{"formula": "GaN", "sg": "R3m", "xc": "hybrid DFT (HSE06)", "atomic volume [Å³ per atom]": 11.4, "lab value": "GaN (P63mc): volume = 11.52 Å³/atom (diffraction)"}
{"formula": "NaBVO4", "sg": "I-4", "xc": "PBEsol+SOC", "density of states N(E) averaged over approximately EF ± 0.2 eV [states/eV per atom]": 0.393, "largest local magnetic moment (spin contribution) [μB]": 0.934, "largest magnitude of the atomic orbital moment μL [μB]": 0.031}
{"formula": "W4CuGa", "sg": "I422", "xc": "MACE-MPA-0 (machine-learned potential)", "remark": "without LO-TO splitting", "highest-frequency Γ mode without LO–TO splitting [1/cm]": 266}
{"formula": "Nb4CuAl", "sg": "I422", "xc": "DFT (r2SCAN)", "atomic volume [Å³ per atom]": 16.7}
{"formula": "vacancy-ordered double perovskite PtCs2Cl6", "case": "pressurized to 1 GPa", "xc": "TPSS", "atomic volume [Å³ per atom]": 30.2, "lab value": "PtCs2Cl6 (Fm-3m) at ambient pressure: volume = 29.35 Å³/atom (diffraction)"}
{"formula": "A15 V3Ge", "case": "uniaxially strained by -1.2% along [110]", "xc": "hybrid DFT (HSE06)", "atomic volume [Å³ per atom]": 13.1, "lab value": "unstrained V3Ge (Pm-3n): volume = 13.61 Å³/atom (diffraction)"}
{"formula": "KNaTa2O6", "sg": "Fm-3m", "case": "-1.5% biaxial strain in the (001) plane", "xc": "MACE-MPA-0 (machine-learned potential)", "atomic volume [Å³ per atom]": 12.6}
{"formula": "PbAgSeF", "sg": "P4/nmm, #129", "case": "biaxial ε∥ = -1.5%, (001) plane", "xc": "DFT (r2SCAN)", "softest optical mode frequency at q = 0 (negative if unstable) [1/cm]": 35.64, "average electronic part of the relative permittivity": 8.537, "orientationally averaged refractive index in the long-wavelength limit": 2.922}